Computed values

formula & symmetry & case & theory & result & observed \\
\hline
tetragonal SrWO4 & - & uniaxial strain ∥ [110]: -1.6% & SCAN0 & theoretical smallest direct gap 7.088 eV & - \\
CdZn3S3Te & P3m1 & +0.75% uniaxial strain along [1-100] & HSE & theoretical smallest direct gap 1.110 eV; ΔE vs. the undeformed cell 0.288 meV/atom; tension-positive uniaxial stress 0.526 GPa & - \\
CaMg2Sb2 & P-3m1 & uniaxial strain ∥ [11-20]: +1.5% & r²SCAN & theoretical smallest direct gap 1.888 eV & - \\
SrGeF6 & Fm-3m & +1.2% biaxial strain in the (111) plane & DD-r2SCANH+SOC & theoretical smallest direct gap 13.43 eV & - \\
ordered GaTe0.75Se0.25 & Pm & under +1.5% shear between [100] and [010] & HSE06+D3(BJ) & theoretical smallest direct gap 1.042 eV; ΔE vs. the undeformed cell 0.651 meV/atom; tangential stress 0.502 GPa & - \\
BaPdO3 & R-3 & fixed CaPdO3 cell & DD-r2SCANH & theoretical smallest direct gap 1.956 eV & - \\
HgMg3SeTe3 & P3m1 & - & DSH & theoretical smallest direct gap 1.913 eV & - \\
ordered AlAs0.5Sb0.5 & R3m & uniaxial strain ∥ [11-20]: -0.5% & CAM-B3LYP & theoretical smallest direct gap 3.792 eV & - \\
ScVO4 & P2/c & under uniaxial strain of -2.4% in the [010] direction, other dimensions fixed & r2SCANh & theoretical smallest direct gap 3.274 eV & unstrained ScVO4 (I41/amd): optical gap = 3.49 eV (77 K, lowest band of the luminescence excitation spectrum) \\
K2RbBiF6 & R3 & (11-20)-plane biaxial strain: +3% & r2SCAN+D3(BJ)-ATM & theoretical smallest direct gap 5.358 eV & - \\
SiO2 & Cc & - & HSE & theoretical smallest direct gap 7.528 eV & SiO2 (P42/mnm): optical gap = 8.75 eV (single crystal, 290 K, optical absorption threshold) \\
PtN2O2 & R-3m & - & HSE06+D3 & theoretical smallest direct gap 4.013 eV & - \\
CsRbLi2ZrSe4 & P2 & - & AK13 & theoretical smallest direct gap 3.269 eV & - \\
Li2SiS3 & Cmc2_1 & pressure: 6 GPa & evGW0@PBEsol & theoretical smallest direct gap 5.118 eV & - \\
CdHgZn2S4 & Cm & uniaxial strain ∥ [010]: -1.5% & GW (G₀W₀@HSE06) & theoretical smallest direct gap 2.298 eV & - \\
GeSb2S4 & R-3m & (0001)-plane biaxial strain: -2% & HSE & theoretical smallest direct gap 0.764 eV & - \\